Simulation summary

GW (G₀W₀@LDA) run on CaZn2P2 (space group P-3m1), +3% biaxial strain in the (10-10) plane finished: theoretical smallest direct gap = 1.690 eV
PBE0 run on zinc-blende gallium(III) phosphide finished: theoretical smallest direct gap = 3.432 eV [experimental value: smallest direct gap = 2.78 eV (298 K, at zone centre)]
HSE06@PBE run on In6Ga2Se5S3 (space group Pm), -1.6% (001) biaxial strain finished: theoretical smallest direct gap = 1.567 eV
DFT-PBE run on SnGeSi3 (space group R3m) (remark: doubtful: the gap is so narrow that the bands may be crossed or inverted) finished: theoretical smallest direct gap = 0.046 eV
revPBE+SOC run on WMoS4, sheet, -1.5% uniaxial strain in its plane, at right angles to a shortest lattice vector finished: theoretical smallest direct gap = 1.572 eV
GW (G₀W₀@PBEsol) run on TaVO5 (space group Pm) finished: theoretical smallest direct gap = 2.694 eV
DFT-HSE06 run on YLaSiGeO7 (space group P1), +3.6% biaxial strain in the (010) plane, other dimensions held finished: theoretical smallest direct gap = 5.858 eV
DFT (LDA) run on SnPtS4, 2D slab, keeping the SnPtSe4 lattice finished: theoretical smallest direct gap = 1.576 eV
HSE06@PBE run on RbGa3 (space group I-4m2) (remark: doubtful: the step to a band edge, which was taken from another method's bands, may not hold here) finished: theoretical smallest direct gap = 0.539 eV
DFT-r2SCAN run on ScSnSe2I (space group I-4m2) finished: theoretical smallest direct gap = 0.825 eV
DFT-r2SCAN run on sodium niobium oxide (NaNbO3) (space group R3m) (remark: doubtful) finished: theoretical smallest direct gap = 3.834 eV [experimental value: NaNbO3 (Pbcm): smallest direct gap = 4.45 eV (295 K, spectroscopic ellipsometry)]
DFT (LDA) run on InGaAl2O6 (space group Cm), ε_[001] = +0.5%, uniaxial finished: theoretical smallest direct gap = 2.707 eV
HSE06@PBE run on SnZnSSe (space group P3m1) finished: theoretical smallest direct gap = 1.744 eV
DFT-PBE run on CaPbAl4Te8 (space group P422) finished: theoretical smallest direct gap = 1.527 eV
r2SCAN0 run on Pb3Zr2TiO9 (space group Amm2) (remark: doubtful: the step to a band edge, which was taken from another method's bands, may not hold here) finished: theoretical smallest direct gap = 5.106 eV
DFT-PBEsol run on HfZrGe4Si2O16 (space group C2/m), -0.75% (001) biaxial strain finished: theoretical smallest direct gap = 1.756 eV